Ti$_4$CoNiCu$_2$ in P4mm, 1/1 superlattice | BLYP (remark: doubtful: it includes the strain energy of another functional's geometry) | formation energy: -0.2 eV per atom
Al$_2$Ga$_2$SbAs$_3$ in R3m | DFT (PBE) | ρ$_{calc}$: 4.430 g cm⁻³ | mean nearest-neighbor separation: 2.508 Å | unit cell dimension a: 4.151 Å | c: 40.68 Å | average bond length from Al to its 4 closest atoms: 2.545 Å
Sb2SeTe2, sheet, two layers, turned 180°, Se over Te | DFT-LDA | computed band gap: 0.3 eV
ZnPb$_4$ in Ccce | RPBE | computed band gap: 0.0 eV
SnGeTe$_2$ in R3m, 1/1 superlattice | r2SCAN meta-GGA | average volume per atom: 30 Å3/atom
TaNbCS in Imm2 | DFT-LDA | DOS near E$_F$ (about ±0.4 eV): 0.211 states/eV per atom
osbornite (TiN) | LAK | DOS near E$_F$ (about ±0.4 eV): 0.424 states/eV per atom
CdHgZn2Se2Te2 in Pc, 2 + 2 superlattice | PET-OMat-S (machine-learned potential) | average volume per atom: 30 Å3/atom
NbMoS$_4$ in P$\bar{6}$m2 | r2SCAN meta-GGA (remark: doubtful) | DOS near E$_F$ (about ±0.4 eV): 0.349 states/eV per atom
Al$_2$B$_2$N$_2$AsP in P3m1, 1/1 superlattice | DFT (PBE) | ρ$_{calc}$: 3.590 g cm⁻³ | mean nearest-neighbor separation: 1.790 Å | unit cell dimension a: 3.221 Å | c: 10.79 Å | average bond length from P to its 3 closest atoms: 2.006 Å | average bond length from As to its 3 closest atoms: 2.044 Å
GaS, ultrathin sheet | r²SCAN+D3(BJ) | CBM depth below vacuum: 3.7 eV
NbSe$_2$, ultrathin sheet, 2L, θ = 180°, Se-over-hollow registry | DFT-LDA | electron work function: 5.8 eV
SnS2, sheet | DFT (PBEsol) | computed band gap: 1.5 eV
Al$_2$SbAs in P$\bar{4}$m2, 2/2 superlattice | DFT (PBE) | average volume per atom: 27 Å3/atom
SrCaScReO6 in F-43m, 1 + 1 superlattice | SevenNet-l3i5 (machine-learned potential) | formation energy: -2.6 eV per atom
TiGeSi in F222 | LAK | computed band gap: 0.0 eV
B2 RbCl | PET-OMAD-S (machine-learned potential) | B$_0$: 20 GPa; vs expt.: bulk modulus = 18.2 GPa (CsCl structure, high-pressure phase, equation-of-state fit extrapolated to zero pressure, high-pressure X-ray diffraction)
HfSTe, sheet, two layers, parallel, S over Hf | PBE+D3(BJ) | unit cell dimension a: 3.667 Å | mean nearest-neighbor separation: 2.665 Å | thickness excluding van der Waals radii: 9.873 Å | spacing d between monolayer centers in the bilayer: 6.468 Å
InSbSe$_2$Te, ultrathin sheet, two monolayers in the same orientation, tellurium above selenium | HSE06 hybrid DFT (remark: doubtful) | CBM depth below vacuum: 5.8 eV
FeCoNi in Pmc21, 2 + 2 superlattice | DFT (PBE) | average volume per atom: 11 Å3/atom
Zr$_2$GeSiO$_8$ in I$\bar{4}$ | rSCAN (remark: doubtful) | electron band mass: 2.17 m_e
TaTiCN in P3m1 | DFT (PBE) | average volume per atom: 11 Å3/atom
LaPd$_2$GaSb in P4/nmm, 1/1 superlattice | DFT (PBE) | ρ$_{calc}$: 8.397 g cm⁻³ | mean nearest-neighbor separation: 2.758 Å | unit cell dimension a: 4.536 Å | c: 10.44 Å | average bond length from Sb to its 4 closest atoms: 2.679 Å | average bond length from Ga to its 4 closest atoms: 2.540 Å
CuNiMnIn in P4/nmm, 1 + 1 superlattice | revPBE | computed band gap: 0.0 eV
BaSrNbTiO$_6$ in P4/mmm, 2/2 superlattice | DFT (PBEsol) (remark: doubtful: the k-mesh, or the interpolation on it, may be too coarse) | DOS near E$_F$ (about ±0.4 eV): 0.204 states/eV per atom
ScGaN$_2$ in C2/m | DFT (PBEsol) | average bond length from Ga to its 6 closest atoms: 2.163 Å
C15 HfNi2 in Fd-3m | DFT (PBE) | unit cell dimension a: 6.923 Å | ρ$_{calc}$: 11.85 g cm⁻³ | mean nearest-neighbor separation: 2.588 Å | average bond length from Ni to its 6 closest atoms: 2.447 Å; vs expt.: a = 6.906 Å (diffraction)
Ti$_2$TaNbSi$_2$Ge$_2$ in Pmm2, 1/1 superlattice | PET-OMat-S (machine-learned potential) | B$_0$: 143 GPa
A7 Sb | DFT (PBE) | computed band gap: 0.0 eV; vs expt.: Sb (amorphous): band gap = 0.1 eV
In$_2$GaAs$_2$Sb in P3m1 | PET-OMat-S (machine-learned potential) | formation energy: -0.2 eV per atom
Ga$_4$PAsBiSb in Cm, 2/2 superlattice | DFT-LDA (remark: doubtful: it includes the strain energy of another functional's geometry) | formation energy: -0.1 eV per atom
CuIr in P4/nmm, 2/2 superlattice | PET-OMAD-S (machine-learned potential) | G$_{Hill}$: 128.2 GPa | isotropic Young's modulus in the Voigt–Reuss–Hill (VRH) scheme: 326.5 GPa | ν$_{VRH}$: 0.273 | longitudinal acoustic velocity (polycrystalline average): 4.990 km s⁻¹ | transverse wave speed c$_T$ in a polycrystalline solid: 2.789 km s⁻¹ | Debye characteristic temperature from elastic data: 394.4 K